Crystal	Symmetry	Case	Functional	Remark	Result	experimental value
Fe9SnSi2	Immm	-	MACE-MPA-0 (machine-learned potential)	-	G_H 71.43 GPa; E_Hill 190.1 GPa; highest Γ-point phonon frequency of the simulation cell 316.8 1/cm; enthalpy of mixing ΔH_mix from the Fm-3m end members Fe3Sn and Fe3Si 12.56 meV per atom; isotropic Poisson ratio (VRH) 0.331; polycrystalline longitudinal sound velocity 6.021 km/s	-
CdMgSTe	Pmm2	-	PBEsol+D3(BJ)	doubtful: it includes the strain energy of another functional's geometry	enthalpy of formation -0.74 eV per atom	-
MoRu3Si2	P4/mmm	-	r2SCAN	-	mean atomic volume 13.1 Å^3/atom	-
MgCdO2	Pmmn	-	HSE06	-	calculated band-gap energy 2.50 eV	-
Zn5InTe	P4/mmm	-	HSE06	-	minimum optical phonon frequency ω_min at the Γ point (imaginary modes negative) -34.38 1/cm	-
ZnHfN2	I-42d	-	MS-B86bl	-	enthalpy of formation -0.79 eV per atom	-
HfTaNbC3	P-3m1	-	PET-OMat-S (machine-learned potential)	-	bulk modulus B 275 GPa	-
Ga4PAsSb2	Pmm2	-	SevenNet-0+D3(BJ) (machine-learned potential)	-	mean atomic volume 24.7 Å^3/atom	-
ScBiS3	P21/m	-	r2SCAN+rVV10+SOC	-	enthalpy of formation -1.30 eV per atom	-
Ag4HfTe3S	Cm	-	PBEsol	-	minimum optical phonon frequency ω_min at the Γ point (imaginary modes negative) 35.08 1/cm	-
TaTi3Co2	Fmm2	-	vdW-DF3-opt2	-	mean atomic volume 14.5 Å^3/atom	-
ZnTe	-	+1.6% uniaxial strain parallel to [111]	PBEsol	-	mean atomic volume 28.2 Å^3/atom	unstrained ZnTe (F-43m): volume = 28.08 Å³/atom (diffraction)
CuGeF6	P-1	-	GW (G₀W₀@r2SCAN)	-	calculated band-gap energy 5.62 eV	-
Ba2NiAuAs2	P-6m2	-	PET-OMat-S (machine-learned potential)	-	mean atomic volume 26.6 Å^3/atom	-
SrScAgS3	Cmcm	-	MACE-MPA-0+D3(BJ) (machine-learned potential)	without LO-TO splitting	highest optical phonon frequency at Γ 327 1/cm	-
In3Ga3P4As2	P3m1	-	r2SCAN	-	mean atomic volume 23.8 Å^3/atom	-